Simulation summary

Sc3Pb (I4/mmm, no. 139) by DFT (r2SCAN) -> formation energy from the elements -0.34 eV/atom
YSb3Te6 (R3m), (0001) surface by DFT (r2SCAN) -> surface formation energy 0.06 J/m^2
Dy3GaS6 (Cmc2_1, no. 36) by r2SCAN+rVV10 -> atomic volume 22.4 A^3/atom
(111)-oriented W2Co21B6 surface (Fm-3m, no. 225) by DFT (r2SCAN) -> surface formation energy 2.74 J/m^2
Bi6NbO12 (R-3, no. 148) by DFT (r2SCAN) -> net magnetic moment μ 0.00 μB/atom
MnTi3V2(PO4)6 (R3, no. 146) by r2SCAN+U (remark: the magnetic order is undecided) -> maximum atomic magnetic moment μ_max 4.13 μ_B, magnetization 0.03 T, energy of the lowest non-ferromagnetic order relative to the ferromagnetic state -10 meV per magnetic atom
VRh8 (I4/mmm, no. 139) by DFT (r2SCAN) -> ρ_calc 11.85 g/cm³, ΔE vs. competing phases 3 meV per atom, cohesive energy Ec 5.55 eV/atom, density of states at the Fermi level 0.94 per eV per atom
zircon-type erbium orthovanadate by hybrid DFT (HSE06) (remark: 4f levels left out) -> calculated lowest direct bandgap 4.48 eV
Ca2FeAlO5 (Ima2), (101) surface by DFT (r2SCAN) (remark: may be polar) -> surface formation energy 1.42 J/m^2
Mn12Ge5 (R32) by r2SCAN+DMFT at 600 K with a fixed double counting -> magnetic-ion character at the poorer band edge in DMFT, set to 0 if gapless or if a wide band determines the gap 0.00 %, average long-lived magnetic moment of the Mn atoms from DMFT 2.97 μ_B
L12 CoNi3 (Pm-3m, no. 221) by DFT (r2SCAN) -> maximum atomic magnetic moment μ_max 2.08 μ_B, magnetization 1.14 T, abs((N_↑ − N_↓)/(N_↑ + N_↓)) at EF 80 %, energy of the lowest non-ferromagnetic order relative to the ferromagnetic state 70 meV per magnetic atom [experiment: CoNi3 (alloy, Fm-3m): saturation moment per atom = 0.9625 μB (magnetic induction); CoNi3 (Fm-3m): ordered moment = 1.9 μB (for Co, neutron diffraction)]
(100)-oriented Sr3CuRhO6 surface (C2/c, no. 15) by DFT (r2SCAN) -> surface formation energy 1.20 J/m^2